Calculated properties

- trigonal Cu<sub>4</sub>Al<sub>3</sub>GaO<sub>8</sub> (P-3m1, trigonal): MACE-MPA-0 (machine-learned potential) softest optical mode frequency at q = 0 (negative if unstable) 36.72 cm⁻¹
- orthorhombic Ti<sub>3</sub>Rh<sub>3</sub>Co<sub>2</sub> (Pbam, orthorhombic): DFT (PBE) ΔH<sub>f</sub> -0.6 eV per atom
- orthorhombic KMgCrF<sub>6</sub> (Imma, orthorhombic): PBE+U ΔH<sub>f</sub> -3.4 eV per atom
- wurtzite aluminium nitride: PBE+D3(BJ) volume per atom 10 Å³/atom; vs experiment: volume 10.43 Å³/atom (diffraction)